DFT results

Task: estimate the vdW-DF2 result for TiSn<sub>3</sub>Se<sub>8</sub> [P2/m] (remark: doubtful: it relaxed to a cell whose proportions differ from the given one's by over 8%).
Answer: calculated band-gap energy 0.0 eV

Q: What does TPSS give for Fe<sub>7</sub>Co<sub>4</sub>Ni<sub>3</sub> [Pm]?
A: The density of electronic states g(E) within roughly 0.4 eV on either side of the Fermi level is 1.002 states/eV per atom, the spin polarization P close to the Fermi level is -42.90 % and the maximum spin magnetic moment on a single atom is 2.577 μ_B.

Task: estimate the PET-MAD-S 1.6 (machine-learned potential) result for Al2NP [P3m1].
Answer: lowest optical-branch frequency at the BZ center (negative for an imaginary mode) 171.1 cm⁻¹

Q: What does PBEsol give for paraelectric lithium niobate [R-3c]?
A: The mass density is 4.638 g/cm³, the ⟨d<sub>NN</sub>⟩ is 1.970 Å, the lattice constant a is 5.184 Å, the lattice parameter c is 13.65 Å and the min. NN distance for Nb is 1.981 Å.
Experiment gives LiNbO3 (R-3c) a = 5.138, c = 13.499 Å (diffraction). Experiment gives LiNbO3 (trigonal 3m, R3c) a density of 4.64 g/cm³ (single crystal).